Measurements on unstrained SnSe2 (P-3m1) find a band gap of 1.05 eV (approximate value). Within LDA, 1T-SnSe2 (P-3m1) (ε_[11-20] = +2.25%, uniaxial) is found to have a calculated bandgap energy of 0.0 eV. Heusler MnCo2Sb (Fm-3m) was studied in PBEsol, where its maximum local spin moment equals 3.410 Bohr magnetons, its Poisson's ratio (Hill) equals 0.315, its longitudinal wave velocity of the polycrystalline aggregate equals 5.465 km s⁻¹, its speed of sound (shear waves, polycrystal) equals 2.843 km s⁻¹ and its elastic Debye temperature θ_D equals 402.4 K. ZrHfO4 (P-4m2) (+2% biaxial strain in the (001) plane) was studied in PET-MAD-S 1.6 (machine-learned potential), where its E_strain equals 15.90 meV/atom and its mean in-plane stress (negative in compression) equals 11.04 GPa. Na2OsCl3Br3 (Fmm2) was studied in MACE-MPA-0 (machine-learned potential), where its ΔE_f equals -1.0 eV atom⁻¹. Ti3VO6 (Pm) was studied in PBEsol, where its ΔE_f equals -2.8 eV atom⁻¹. Experimentally, ZnO (wurtzite, P63mc) has a Debye temperature of 416 K (calorimetric, low-temperature limit). Within PBE, ZnO (P6_3mc) is found to have an elastic Debye temperature θ_D of 397.9 K. ZrS3 (P2_1/m) was studied in r2SCAN+D3(BJ), where its shortest S–neighbor distance in the first coordination shell equals 2.066 Å and its d_max from S to its first coordination shell equals 2.722 Å. Within PBE, ScTaO4 (Pbcn) is found to have a calculated minimum vertical band gap of 3.331 eV. Within r2SCAN, Hf3Zr2N5 (R-3m) (at 8 GPa) is found to have an average volume per atom of 11 Å³/atom. Within r2SCAN, Zn3S2Se (P3m1) is found to have a ΔE_f of -0.9 eV atom⁻¹. Within rSCAN, In6AsSb5 (Cm) (remark: doubtful: it includes the strain energy of another functional's geometry) is found to have a ΔE_f of -0.3 eV atom⁻¹. Experimentally, unstrained KTaO3 (perovskite, Pm-3m) has an electron mass of 0.8 m_e (density-of-states, Seebeck coefficient). Within rVV10, KTaO3 (Pm-3m) (-1.5% uniaxial strain along [111]) (remark: doubtful: the result may have an error that comes from the set-up or the analysis) is found to have a m_e* of 0.42 m0. Within r2SCAN, InAlO3 (R3c) is found to have a frequency of the lowest Γ-point optical mode (negative values denote imaginary frequencies) of 150.9 cm⁻¹. HfCoNiSi2 (I-4m2) was studied in r2SCAN+rVV10 (remark: doubtful), where its average volume per atom equals 13 Å³/atom. In the lab, TeO2 (P41212) shows a band gap of 3.58 eV (powder, 295 K, diffuse reflectance). Within HSE06@PBE, gamma-TeO2 is found to have a calculated bandgap energy of 4.1 eV. Within PBEsol, HfGeSi4N8 (I-4) (ε_[001] = +1.5%, uniaxial) is found to have a lattice parameter a of 6.705 Å, a lattice parameter c of 6.698 Å, a density of 5.245 g/cm3, a mean nearest-neighbour distance of 1.769 Å, a shortest Hf–neighbor distance in the first coordination shell of 1.997 Å and a d_max from Hf to its first coordination shell of 1.997 Å. Within r2SCAN, RbAgO (I4/mmm) (-1.5% biaxial strain in the (001) plane) is found to have a m_e* of 0.57 m0. Within MS2, W2Mo5CrN8 (Pm) (ε_[010] = -3%, uniaxial) is found to have a density of electronic states g(E) within roughly 0.4 eV on either side of the Fermi level of 0.382 states/eV per atom. Within rev-vdW-DF2, La3FeAl2O9 (Cmmm) is found to have a density of electronic states g(E) within roughly 0.4 eV on either side of the Fermi level of 0.217 states/eV per atom, an electron spin polarization in an energy window around E_F of -77.61 % and a maximum local spin moment of 1.093 Bohr magnetons. AlCo3 (P-6m2) (cell parameters taken from FeCo3) was studied in r2SCAN, where its density of electronic states g(E) within roughly 0.2 eV on either side of the Fermi level equals 0.674 states/eV per atom, its mean magnitude of the group velocity on the Fermi surface equals 3.295 10⁵ m/s, its electron spin polarization in an energy window around E_F equals -45.50 % and its maximum local spin moment equals 1.919 Bohr magnetons. Pt2SSe3 (P3m1) was studied in PET-OMAD-S (machine-learned potential) (remark: doubtful: it includes the strain energy of another functional's geometry), where its ΔE_f equals -0.4 eV atom⁻¹. Within PBEsol, TiMoN2 (P-3m1) (cell parameters taken from HfMoN2) is found to have a mean magnitude of the group velocity on the Fermi surface of 3.420 10⁵ m/s. RuCoAl2 (P4/mmm) (-0.8% biaxial strain in the (001) plane) was studied in PBEsol, where its density of electronic states g(E) within roughly 0.2 eV on either side of the Fermi level equals 0.559 states/eV per atom, its mean magnitude of the group velocity on the Fermi surface equals 3.971 10⁵ m/s, its E_strain equals 1.829 meV/atom and its mean in-plane stress (negative in compression) equals -2.781 GPa. Experiment gives Ag (Fm-3m) a volume of 16.87 Å³/atom (diffraction). Within PBEsol, Ag is found to have an average volume per atom of 17 Å³/atom. Within r2SCAN, Cu4In3AlO8 (P2/m) (ε_[001] = -0.5%, uniaxial) is found to have a lattice parameter a of 5.567 Å, a unit-cell edge length b of 3.188 Å, a lattice parameter c of 11.61 Å, a density of 6.135 g/cm3, a mean nearest-neighbour distance of 1.903 Å and a shortest Cu–neighbor distance in the first coordination shell of 1.833 Å. Mo3CrCN3 (Pm) (at 6 gigapascals) was studied in PBE, where its density of electronic states g(E) within roughly 0.2 eV on either side of the Fermi level equals 0.542 states/eV per atom. MgZnO2 (Pmc2_1) (ε_[100] = +2%, uniaxial) was studied in rigid-ion Morse (force field), where its E_strain equals 1.228 meV/atom and its uniaxial stress (+ tensile, − compressive) equals 1.637 GPa. Mn6ZnGeC2 (P4/mmm) (sheared by +6.75% between the [100] and [001] axes) was studied in PBEsol, where its mean nearest-neighbour distance equals 2.022 Å, its shortest Zn–neighbor distance in the first coordination shell equals 2.625 Å and its d_max from Zn to its first coordination shell equals 2.861 Å. SiSn (Imm2) was studied in GFN1-xTB (tight binding), where its average volume per atom equals 27 Å³/atom. Within rVV10, HfPtS4 (P2/m) is found to have an average volume per atom of 21 Å³/atom. CoAl2 (I4/mmm) was studied in PBEsol, where its incompressibility equals 152 GPa. Within rSCAN, gahnite (ZnAl2O4) (+2.4% (001) biaxial strain) is found to have a calculated bandgap energy of 4.6 eV.